We ran AM05 on HfZrMoCu [#216] and found that its near-Fermi-level density of states (DOS, window half-width ≈ 0.2 eV) is 0.719 states/eV per atom and its mean Fermi speed is 4.120 10⁵ m/s.
When CuO (cupric oxide) [#131] (-2.4% axial strain in the [100] direction) is calculated with PET-MAD-S 1.6 (machine-learned potential), the average volume per atom is 11 Å³ per atom. As measured, unstrained CuO (C2/c) has a volume of 10.13 Å³/atom (diffraction).
When Sn2PtSe5S [#8] is calculated with rVV10, the incompressibility is 36 GPa.
We ran DFT-PBEsol on Ba2RuRhGe2 [#115] and found that its near-Fermi-level density of states (DOS, window half-width ≈ 0.2 eV) is 0.593 states/eV per atom, its modulus of rigidity (Hill average) is 21.79 GPa, its VRH-averaged elastic modulus E is 52.56 GPa, its elastic constant C11 is 119.5 GPa, its elastic constant C12 is 42.16 GPa and its elastic constant C13 is 14.77 GPa.